Benchmark for KLaTe2 (R-3m)

Lattice constant c. Calculations give 24.67 Å with GGA-PBE, 24.2 Å with GGA-PBEsol and 24.48 Å with r²SCAN. Experiment gives 24.41 Å.

Volume. Calculations give 37.67 Å³/atom with GGA-PBEsol, 39.04 Å³/atom with PET-MAD-S 1.6 (machine-learned potential), 39.28 Å³/atom with HSE, 37.94 Å³/atom with HSEsol, 39.29 Å³/atom with r²SCAN, 37.59 Å³/atom with PET-OMat-S+D3(BJ) (machine-learned potential), 38.27 Å³/atom with rev-vdW-DF2, 40.45 Å³/atom with LAK, 41.13 Å³/atom with revPBE, 36 Å³/atom with LDA, 40.08 Å³/atom with MACE-MPA-0 (machine-learned potential), 38.99 Å³/atom with SCAN, 39.69 Å³/atom with GGA-PBE and 37.93 Å³/atom with MACE-MPA-0+D3(BJ) (machine-learned potential). Experiment gives 38.36 Å³/atom (diffraction).

Lattice constant a. Calculations give 4.722 Å with GGA-PBE, 4.716 Å with r²SCAN and 4.645 Å with GGA-PBEsol. In the lab it is 4.666 Å (single crystal, single-crystal X-ray diffraction) and 4.66 Å.